Ti2PTeS in R3m by r²SCAN+D3 → ΔHf -1.21 eV atom⁻¹
Co₂SmP₂ in #129 by r²SCAN → ΔHf -0.98 eV atom⁻¹
IrBa₅O₈ in #2 by r²SCAN → ΔHf -2.36 eV atom⁻¹
HfTiO4 in C2/c by r²SCAN → ΔHf -3.53 eV atom⁻¹; vs measured: HfTiO4 (orthorhombic alpha-PbO2 type, disordered, Pbcn): formation enthalpy -2034 kJ/mol (powder, 298 K, oxide-melt solution calorimetry with tabulated oxide enthalpies)
Pt₇W in #225 by r²SCAN → ΔHf -0.06 eV atom⁻¹
C₃AsN₃F₈ in #15 by HSE06+D3 → ΔHf -1.29 eV atom⁻¹
PbZn6Pd7F42 in R-3 by PBEsol → ΔHf -1.67 eV atom⁻¹
CuAl5TeS7 in P-3m1 by r²SCAN+rVV10 → ΔHf -1.07 eV atom⁻¹